{"formula": "arsenic-doped CdTe containing 20 mol% CdSe, with a dopant concentration of 10^17.3 cm⁻³, grown at 700 °C and anion share 0.1", "xc": "VASP (PBEsol with hybrid band edges)", "log10 of the holes per cm³": 15.70, "acceptor level [eV]": 0.151, "log10 of the solubility per cm³": 18.63, "supersaturation [eV]": -0.389}
{"formula": "SnNbS2 (tin niobium sulfide)", "sg": "P3m1", "xc": "DFT (r2SCAN)", "volume [Å³/atom]": 21.2, "lab value": "SnNbS2 (P63/mmc): volume 20.78 Å³/atom (diffraction)"}
{"formula": "Mg-Pt compound Mg2Pt", "sg": "Pnma", "case": "(102) surface", "xc": "DFT (r2SCAN)", "work function [eV]": 3.46}
{"formula": "Be4P6N12S", "sg": "I-43m", "xc": "DFT (r2SCAN)", "magnetic moment [μB/atom]": 0.00}